formula & symmetry & case & functional & result & measured \\
\hline
RuAl & R-3m & - & r²SCAN & D(E) averaged from about 0.4 eV below to about 0.4 eV above E_F 0.746 states/eV per atom; Hill shear modulus 116.5 GPa; VRH-averaged elastic modulus E 297.8 GPa; single-crystal elastic constant C11 389.6 GPa; single-crystal elastic constant C12 147.2 GPa; single-crystal elastic constant C13 132.8 GPa & RuAl (Pm-3m): shear modulus = 106 GPa (polycrystal, experimental column of Table 8), Young's modulus = 271 GPa (polycrystal, experimental column of Table 8) \\
Nb6CuAg3 & Amm2 & - & r2SCAN+D3(BJ)-ATM & D(E) averaged from about 0.4 eV below to about 0.4 eV above E_F 0.592 states/eV per atom; Nb3Cu2–Nb3Ag2 mixing energy (I4/mmm endmembers as reference) 17.52 meV per atom & - \\
RuPtNiAl3 & P4mm & - & SOGGA11 & D(E) averaged from about 0.4 eV below to about 0.4 eV above E_F 0.326 states/eV per atom & - \\
AgCuBi & F-43m & - & HSE & D(E) averaged from about 0.4 eV below to about 0.4 eV above E_F 0.324 states/eV per atom; highest phonon frequency at q = 0 for the cell used in the calculation 158.8 cm⁻¹ & - \\
Ti3InO & Pm-3m & - & TASK & D(E) averaged from about 0.4 eV below to about 0.4 eV above E_F 0.571 states/eV per atom; spin polarisation near the Fermi level 29.72 %; largest local spin magnetic moment μ_spin 1.104 μ_B & - \\
Ag8B3C & Pm-3m & - & r2SCAN+rVV10 & D(E) averaged from about 0.4 eV below to about 0.4 eV above E_F 0.428 states/eV per atom & - \\
IrInO4 & P21/c & - & LDA+U & D(E) averaged from about 0.4 eV below to about 0.4 eV above E_F 0.524 states/eV per atom & - \\
CrAu4 & C2/m & +4.5% (001) biaxial strain & HSE & D(E) averaged from about 0.4 eV below to about 0.4 eV above E_F 0.303 states/eV per atom; largest local spin magnetic moment μ_spin 4.123 μ_B; E(ε) − E(0) 27.35 meV per atom; average in-plane stress (tensile positive) 4.370 GPa & unstrained CrAu4 (Au4X structure, I4/m): ordered moment = 3.2 μB (for Cr, literature magnetic measurement) \\